Calculated properties

ordered In0.75Al0.25P0.75As0.25 [Amm2, No. 38]; DFT (r2SCAN) (remark: without LO-TO splitting); highest-frequency Γ mode without LO–TO splitting 398 cm^-1
Si3Ge2Sn [P3m1, No. 156], -1.6% uniaxial strain along [0001]; SCAN+rVV10; strain energy 2.901 meV/atom; uniaxial stress (tension positive) -2.595 GPa
VTaCB [P-6m2, No. 187]; DFT (r2SCAN); mass density 8.442 g cm⁻³; mean distance to the closest neighbouring atom 2.122 Å; a-axis length 3.676 Å; c 4.281 Å; average distance from the B site to its 5 nearest neighbors 2.130 Å
In4PN2Sb [P-4m2, No. 115]; PET-OMAD-S (machine-learned potential); cell volume per atom 21.8 Å^3/atom
ordered LiBeP0.5As0.5 [P4mm, No. 99]; DFT (r2SCAN); formation energy per atom -0.63 eV atom⁻¹
strontium thioaluminate (SrAl2S4) [I422, No. 97], +1.6% biaxial strain in the (110) plane; DFT (r2SCAN); calculated E_g 4.32 eV
orthorhombic lead(II) oxide, +1% biaxial strain in the (100) plane, other dimensions held; rVV10 (remark: without LO-TO splitting); highest-frequency Γ mode without LO–TO splitting 394 cm^-1
NaAlP2S6 [C2, No. 5]; DFT (LDA); conduction-band effective mass 0.47 mₑ
Cs2TlInI4 [P2/m, No. 10]; hybrid DFT (HSE06) (remark: without LO-TO splitting); highest-frequency Γ mode without LO–TO splitting 66 cm^-1
AlB2-type manganese diboride, -0.75% uniaxial strain along [1-100]; hybrid DFT (HSE06); near-Fermi-level density of states (DOS, window half-width ≈ 0.4 eV) 0.086 states/eV per atom; highest Gamma-point phonon wavenumber of the calculated cell 944.1 cm^-1; largest single-site spin moment (m_max) 3.602 μ_B; strain energy 0.687 meV/atom; uniaxial stress (tension positive) -3.653 GPa [experimental value: unstrained MnB2 (P6/mmm): ordered moment = 2.6 μB (for Mn, 77 K)]
ordered Sn0.25Si0.75 [R-3m, No. 166], +1.5% biaxial strain in the (0001) plane; DFT (PBEsol) (remark: without LO-TO splitting); highest-frequency Γ mode without LO–TO splitting 470 cm^-1
Cs2Bi2O5 [P1, No. 1], -1.5% uniaxial strain along [100]; GW (G0W0 from PBEsol); calculated minimum vertical band gap 2.783 eV
inverse perovskite Ca3SnO; DFT (r2SCAN); bulk elastic modulus 61 GPa
SiAsN [P2_13, No. 198]; DFT (PBEsol); formation energy per atom 0.03 eV atom⁻¹
ordered Ba0.5Sr0.5PtNi [Imm2, No. 44]; DFT (PBEsol); calculated E_g 0.00 eV
MgMnPt2 [Pmmm, No. 47], +2.25% uniaxial strain along [110], other dimensions held; AM05; near-Fermi-level density of states (DOS, window half-width ≈ 0.4 eV) 0.363 states/eV per atom; largest single-site spin moment (m_max) 3.845 μ_B
La2S2Te [Immm, No. 71]; LAK (remark: doubtful: it includes the strain energy of another functional's geometry); formation energy per atom -2.30 eV atom⁻¹
zinc blende mercury selenide [F-43m, No. 216]; Stillinger-Weber (force field) (remark: without LO-TO splitting); highest-frequency Γ mode without LO–TO splitting 216 cm^-1 [experimental value: highest zone-centre phonon = 133 cm⁻¹ (90 K, Raman scattering)]
CaLaZnSbO6 [Cm, No. 8]; DFT (PBEsol); bulk elastic modulus 144 GPa
Cs2Pd2CoS4 [Fmmm, No. 69]; hybrid DFT (HSE06); cell volume per atom 26.9 Å^3/atom
MnNi5 [Cmmm, No. 65], on the lattice of TaNi5; PBEsol+DMFT; calculated E_g 0.00 eV
Ba2TiPbO6 [Fm-3m]; MACE-MPA-0 (machine-learned potential); lowest zone-center optical phonon frequency (negative if imaginary) 47.31 cm^-1
Sn2Ge3S2Se3 [R3m], -2.25% uniaxial strain along [0001], other dimensions held; hybrid DFT (HSE06); calculated E_g 0.29 eV
VFePt2 [P4/mmm]; DFT (r2SCAN) (remark: doubtful); magnetic moment per atom 0.24 Bohr magnetons per atom